tetragonal Ba2FeNbO6 (P4/mmm, tetragonal), ordered P4/mmm structure with 33% unlike-atom pairs
functional: DFT-PBEsol
remark: not the ground state
volume: 13.0 Å³ per atom

rhombohedral AsSSbTe2 (R3m, rhombohedral)
functional: PBE+D3(BJ)
volume: 26.5 Å³ per atom

tetragonal Co3Cu3FeNb (P-4m2, tetragonal), -3.6% [001] uniaxial strain
functional: DFT-PBEsol
volume: 11.4 Å³ per atom

tetrataenite (FeNi), +1.5% [001] uniaxial strain
functional: CHGNet 0.3.0 (machine-learned potential)
volume: 11.2 Å³ per atom
lab value: unstrained FeNi (P4/mmm): volume = 11.49 Å³/atom (diffraction)

zinc-blende InSb (F-43m, cubic)
functional: SevenNet-0+D3(BJ) (machine-learned potential)
volume: 35.1 Å³ per atom
lab value: volume = 34.12 Å³/atom (diffraction)

cubic Mn2Te4Zn (Fd-3m, cubic), +0.8% biaxial strain parallel to (110)
functional: DFT-PBE
volume: 27.3 Å³ per atom

monoclinic ordered In0.875Al0.125As0.75Sb0.25 (Pm, monoclinic)
functional: DFT-r2SCAN
volume: 29.4 Å³ per atom

cubic AlN (Fm-3m, cubic), +2% biaxial strain parallel to (111)
functional: MEAM (force field)
volume: 8.9 Å³ per atom
lab value: unstrained AlN (P63mc): volume = 10.43 Å³/atom (diffraction)

LaB2 (I4/mmm)
functional: PBE+D3(BJ)
volume: 18.6 Å³ per atom

orthorhombic C4Co4SrY (F222, orthorhombic), -2% biaxial strain parallel to (001)
functional: DFT-PBEsol
volume: 11.0 Å³ per atom

SnSi3O8 (P3)
functional: PET-OMAD-S (machine-learned potential)
volume: 17.6 Å³ per atom

D022-Ga3Ti, +1.6% biaxial strain parallel to (100)
functional: DFT-PBE
volume: 16.4 Å³ per atom
lab value: unstrained Ga3Ti (I4/mmm): volume = 15.67 Å³/atom (diffraction)